* InSBr (P21/c): DFT-r2SCAN atomic volume 28.6 Å^3/atom
* β′-NbRu: DFT-r2SCAN atomic volume 15.8 Å^3/atom [experiment: volume 15.88 Å³/atom (diffraction)]
* Li₂Fe₂MoO₅ (#2): r²SCAN+U atomic volume 9.7 Å^3/atom
* LuBe2CN (P3m1): DFT-r2SCAN atomic volume 9.5 Å^3/atom
* Na2CoO3 (Cmc21): r²SCAN+rVV10 atomic volume 13.8 Å^3/atom
* RbLi₃SiO₄ (#2): DFT-r2SCAN atomic volume 11.9 Å^3/atom
* Cs2Rb2BiH (Cmc21): r²SCAN+rVV10 atomic volume 42.7 Å^3/atom
* V₃O₇ (#9): r²SCAN+U atomic volume 10.1 Å^3/atom
* YBi₂O₃Cl₃ (#11): r²SCAN+rVV10 atomic volume 18.3 Å^3/atom
* LiSc2Sn2 (P4/mbm): DFT-PBE atomic volume 22.8 Å^3/atom
* Eu₃(PO₄)₂ (#147): DFT-r2SCAN atomic volume 16.7 Å^3/atom
* rock-salt EuTe (#225): r²SCAN+D3 atomic volume 34.5 Å^3/atom [experiment: volume 35.68 Å³/atom (diffraction)]